DFT results

| Formula | Space group | System | Functional | Remark | Result | observed |
|---|---|---|---|---|---|---|
| Tl2SeI4 | I4/mmm, tetragonal | - | LDA (VWN) | - | calculated direct gap E_g,dir 1.250 eV | - |
| Na2LiWO3F3 | R3, rhombohedral | - | r2SCAN+D3(BJ) | - | maximum phonon frequency at Γ (simulation cell) 948.2 cm-1 | - |
| LaBiO2S | P21/m, monoclinic | - | LDA | - | electron effective mass 0.82 mₑ | - |
| Cs2Ge2O3 | R-3m, rhombohedral | - | r2SCAN+rVV10 | - | hole effective mass (harmonic mean over directions) 0.282 mₑ | - |
| Hg3ZnTe4 | R3m | - | HSE06 | - | V/N 33.7 A^3/atom | - |
| Zn6SeTe5 | Pmm2, orthorhombic | - | WC | - | calculated direct gap E_g,dir 0.928 eV | - |
| BaCa2I6 | R-3m | - | rev-vdW-DF2 | doubtful: it includes the strain energy of another functional's geometry | heat of formation -1.98 eV atom⁻¹ | - |
| Sc4As3S | Cmmm, orthorhombic | - | PBEsol | - | V/N 19.1 A^3/atom | - |
| K3NaC4N4 | Fmm2, orthorhombic | - | HSE06 | doubtful: it includes the strain energy of another functional's geometry | NaCN–KCN mixing energy (Pmmn endmembers as reference) 9.032 meV atom⁻¹ | - |
| AgPt3 | Pmmm, orthorhombic | lattice fixed to that of RhPt3 | HSE06 | - | calculated band gap 0.00 eV | - |
| Bi2TlO4F | C2/m, monoclinic | - | SevenNet-l3i5 (machine-learned potential) | - | heat of formation -1.26 eV atom⁻¹ | - |
| Bi4Sb2S3 | P-3m1, trigonal | biaxial ε_∥ = +1.5%, (0001) plane | HSE06+D3 | - | calculated direct gap E_g,dir 0.916 eV; strain energy 4.051 meV atom⁻¹; avg. in-plane stress (+ = tension) 1.502 GPa | - |
| La2CaAl | P4mm, tetragonal | - | r²SCAN | - | mean magnitude of the group velocity on the Fermi surface 2.575 10⁵ m/s; intraband plasma frequency ω_p (isotropic average) 2.537 eV; Drude ħω_p (ab-plane component) 2.888 eV; Drude plasma frequency for light polarized along c 1.625 eV; ρ_0λ averaged over transport directions 26.67 10⁻¹⁶ Ω m²; ρλ perpendicular to the c-axis 21.24 10⁻¹⁶ Ω m² | - |
| Ir5Pt | P4/mmm, tetragonal | - | r²SCAN | - | near-Fermi-level density of states (DOS, window half-width ≈ 0.4 eV) 1.004 states/eV per atom | - |
| Hf2SnS2Se4 | P3m1 | -3% biaxial strain in the (0001) plane | PET-OMAD-S+D3(BJ) (machine-learned potential) | - | lowest optical phonon frequency at Γ (imaginary shown as negative) 26.04 cm-1 | - |
| CaMg2Ga2N4 | Cm, monoclinic | - | evGW0@r2SCAN | - | calculated direct gap E_g,dir 3.001 eV | - |
| SrZnO2 | R-3m, rhombohedral | - | PBEsol | - | calculated direct gap E_g,dir 3.032 eV | SrZnO2 (Pnma): band gap = 3.95 eV (nanostructure, optical absorption edge) |
| AgHg2AlTe4 | I-42m, tetragonal | - | PET-OMat-S+D3(BJ) (machine-learned potential) | - | heat of formation -0.18 eV atom⁻¹ | - |
| Ba2IrCu | R3m, rhombohedral | - | LDA | doubtful | mean magnitude of the group velocity on the Fermi surface 2.971 10⁵ m/s | - |
| ordered AlAs0.4Sb0.6 | Imm2, orthorhombic | - | PBEsol | - | bulk modulus K 60 GPa | - |
| LaAu2ZnGa | I-4m2, tetragonal | - | LDA | - | calculated band gap 0.00 eV | - |
| PbTa2O6 | P4/mmm, tetragonal | uniaxial strain ε = +2.25% along [001] | LDA | - | one-third of the trace of the high-frequency dielectric tensor 6.098; n_avg (long-wavelength limit, mean over directions) 2.469; refractive index difference n_e − n_o -0.099 | - |
| Cu2In2STe3 | C2, monoclinic | - | LDA | - | V/N 26.4 A^3/atom | - |
| YAg5Sb | P4/mmm, tetragonal | - | r²SCAN | - | heat of formation 0.02 eV atom⁻¹ | - |
| MoZr2TiN4 | Cmmm, orthorhombic | - | MACE-MPA-0 (machine-learned potential) | - | VRH shear modulus G 114.8 GPa; Young's modulus (Voigt–Reuss–Hill average) 301.2 GPa; Poisson's ratio (Hill) 0.312; aggregate compressional wave velocity V_P 7.707 km/s; polycrystalline shear wave velocity 4.031 km/s; Θ_D (elastic) 599.5 K | - |
| ZrSnPtS6 | Cm, monoclinic | lattice fixed to that of ZrSnPtSe6 | r²SCAN | - | calculated band gap 1.33 eV | - |
| Ba2ZnAgN | P4/mmm, tetragonal | - | WC | - | calculated band gap 0.00 eV | - |
| AlGaS3 | Cc | - | PBEsol | - | one-third of the trace of the high-frequency dielectric tensor 5.726; n_avg (long-wavelength limit, mean over directions) 2.393 | - |
| InGa2BAs4 | Cm, monoclinic | - | r²SCAN | - | heat of formation -0.19 eV atom⁻¹ | - |
| Cu2OSe | I-42d, tetragonal | - | PBEsol | - | heat of formation -0.26 eV atom⁻¹ | - |
| Ba2SrCaS4 | P2/m, monoclinic | +2.25% strain along [100], no Poisson relaxation | HLE17 | - | calculated band gap 3.15 eV | - |
| Sn4CdSeTe4 | R3m | on the lattice of Sn4GeSeTe4 | r²SCAN | - | lowest optical phonon frequency at Γ (imaginary shown as negative) 20.60 cm-1 | - |